First-principles data

crystal	space group	case	functional	volume [Å³/atom]	experiment
cubic Sb2O3	-	-0.5% (001) biaxial strain	rev-vdW-DF2	17.0	unstrained Sb2O3 (Fd-3m): volume = 17.34 Å³/atom (diffraction)
NiCo6Fe7	P2/m	+1% (001) biaxial strain	MEAM (force field)	11.7	-